Experimentally, GeSe (Pnma) has a bulk modulus of 37.9 GPa. Calculations on GeSe [Cmcm, No. 63] with r2SCAN+D4 yield a bulk modulus B<sub>0</sub> of 26 GPa.
With r²SCAN, we obtain for Ag16PbMg7O32 [I-4] a mass density of 6.68 g/cm³, a signed distance to the hull of all other phases (positive above) of 89 meV per atom, a cohesive energy of 3.50 eV per atom and a total density of states (TDOS) at E<sub>F</sub> of 0.26 per eV per atom.
Calculations on a neutral Mn vacancy in Ba3Mn2O8 [R-3m] with r2SCAN+U yield a vacancy-induced Δμ<sub>tot</sub> of 1 μ_B.
With r2SCAN+U+rVV10, we obtain for MgV2O5 [Cmcm] a largest atom-resolved magnetic moment of 0.70 μ_B, a volume magnetization μ<sub>0M</sub> of 0.00 T and an energetic preference for ferromagnetism over the lowest-lying alternative ordering of -3 meV per magnetic atom.